First-principles data

CAM-B3LYP gives Br2I2Ti (space group Cmmm) (shear strain of +1.8% between the [001] and [100] directions) a calculated smallest direct gap of 4.008 eV. GW (G0W0 from PBE) gives AsBrTe (space group C2/m) (fixed TeAsI cell) a calculated smallest direct gap of 1.564 eV. r²SCAN gives GePbSe4Sr (space group Ama2) (shear strain of +2.4% between the [100] and [010] directions) a calculated smallest direct gap of 2.001 eV. Measurements on unstrained SiO2 (P42/mnm) find an optical gap of 8.75 eV (single crystal, 290 K, optical absorption threshold). HSE06 predicts that SiO2 (silicon dioxide) (space group P2_1/c) (-1.5% (100) biaxial strain) has a calculated smallest direct gap of 7.431 eV and a hole mass (harmonic mean over directions) of 2.430 m_e. HSE06+D3(BJ) predicts that C8H8BrNSe2 (space group P2_1) has a calculated smallest direct gap of 2.290 eV and a hole mass (harmonic mean over directions) of 3.056 m_e. HSE06 gives SrAu2GeO4 (space group I222) (-3% uniaxial strain along [010], other dimensions held) a calculated smallest direct gap of 2.043 eV, an energy relative to the unstrained cell of 6.836 meV/atom and a uniaxial stress, positive in tension of -4.055 GPa. TASK predicts that Al3As3Ga4Sb4 (space group R3m) has a calculated smallest direct gap of 0.324 eV. WC predicts that tetragonal scheelite lutetium niobate (+1.6% (001) biaxial strain) has a calculated smallest direct gap of 3.809 eV. HSE06 gives S6SnTiZr (space group P3m1) a calculated smallest direct gap of 1.460 eV. In experiments on BiTaO4 (P-1), the band gap is 3.06 eV (powder, UV-vis diffuse reflectance). PBE0@PBE gives BiTaO4 (bismuth tantalate) (space group P-4m2) a calculated smallest direct gap of 3.393 eV. evGW0@r2SCAN predicts that W3MoO12 (space group I4mm) (-2.4% uniaxial strain along [100]) has a calculated smallest direct gap of 1.270 eV and a median energy of the optical transitions of 5.830 eV. HLE16 predicts that CaCd2S3 (space group C2/m) has a calculated smallest direct gap of 2.732 eV. RS-DDH gives CaO6RaSbSc (space group F-43m) a calculated smallest direct gap of 5.902 eV. HSE06 predicts that Pb6STe5 (space group C2/m) (+1% (010) biaxial strain) has a calculated smallest direct gap of 1.169 eV. M06 gives Mg3Se4Te2Zn3 (space group P3m1) a calculated smallest direct gap of 2.459 eV. HSE06+D3(BJ) gives C16H22Br6F2As2Sn (space group P-1) a calculated smallest direct gap of 3.058 eV, a hole mass (harmonic mean over directions) of 4.018 m_e, a shear modulus (Hill average) of 3.45 GPa, a Young's modulus (Hill average) of 9.19 GPa and a Poisson's ratio (Hill average) of 0.331.